DFT results

| compound | space group | case | functional | remark | volume [Å³ per atom] | lab value |
|---|---|---|---|---|---|---|
| tetragonal Ba3Hf2O7 | I4/mmm | (100)-plane biaxial strain: +1.5% | r²SCAN+D3(BJ)-ATM | - | 16.1 | - |
| rhombohedral Sr2PtAl | R3m | - | HISS | - | 34.4 | - |
| rhombohedral Ba2MgAlBO6 | R3m | - | r²SCAN+D4 | - | 13.3 | - |
| tetragonal ordered Mo2Si0.5Ge0.5 | I422 | - | HISS | - | 14.5 | - |
| Mg6LaHf | P4/mmm | - | DFT-LDA | - | 22.6 | - |
| Zr3CN2 | P-62m | - | DFT (PBEsol) | - | 12.4 | - |
| tetragonal LaCdGa2Al | I-4m2 | - | DFT (PBEsol) | - | 20.8 | - |
| trigonal Se | - | (0001)-plane biaxial strain: +4.5% | DFT-LDA | doubtful: it relaxed to a cell whose proportions differ from the given one's by over 8% | 24.3 | unstrained Se (P3121): volume 26.10 Å³/atom (diffraction) |
| Hf3Rh6Zn2Ga | Immm | at 5 GPa | HSE06 hybrid DFT | - | 14.8 | - |
| orthorhombic Re5Ga | Cmmm | (100)-plane biaxial strain: +3% | HSE06 hybrid DFT | - | 14.9 | - |
| trigonal MgHgZnSe3 | P3m1 | (11-20)-plane biaxial strain: -3% | Hartree-Fock | - | 27.1 | - |
| rhombohedral YScSe2 | R-3m | - | PET-MAD-S 1.6 (machine-learned potential) | - | 22.0 | - |
| tetragonal InB3N2Sb2 | P-4m2 | - | PET-MAD-S 1.6 (machine-learned potential) | - | 14.2 | - |
| monoclinic CsGaBr3 | C2/m | - | DFT (PBEsol) | - | 38.3 | - |
| CaLaGaSi | Amm2 | - | PET-MAD-S 1.6 (machine-learned potential) | - | 26.1 | - |
| tetragonal ordered W0.5Mo0.5Pt | P4/mmm | - | DFT (PBEsol) | - | 15.0 | - |